[PET-MAD-S 1.6+D3(BJ) (machine-learned potential)] clinopyroxene magnesium metagermanate (#15), 3 GPa: average volume per atom = 10.5 Å³/atom; vs experimental value: MgGeO3 (C2/c) at ambient pressure: volume = 10.88 Å³/atom (293 K, diffraction)
[DFT (PBE)] rhombohedral ScKO2 (#166), under biaxial strain of +1.6% in the (0001) plane: average volume per atom = 14.4 Å³/atom
[DFT (PBEsol)] rhombohedral AlInO3 (#146), under biaxial strain of -1.5% in the (0001) plane: average volume per atom = 11.0 Å³/atom
[PET-OMAD-S (machine-learned potential)] alpha-quartz SiO2 (P3221), -3% uniaxial strain along [1-100]: average volume per atom = 12.6 Å³/atom; vs experimental value: unstrained SiO2 (P3221): volume = 12.58 Å³/atom (298 K, diffraction)
[PET-MAD-S 1.6 (machine-learned potential)] Hf3Co2Si3 (Cmcm): average volume per atom = 14.9 Å³/atom
[DFT (PBEsol)] tetragonal SnNiAg2 (#129), under biaxial strain of +2% in the (110) plane: average volume per atom = 16.4 Å³/atom
[DFT (PBEsol)] monoclinic Cu5Na3O4 (#8), under biaxial strain of -2.4% in the (001) plane: average volume per atom = 13.4 Å³/atom
[PET-OMat-S (machine-learned potential)] Cu3Au-type SnPd3: average volume per atom = 16.5 Å³/atom; vs experimental value: volume = 15.61 Å³/atom (diffraction)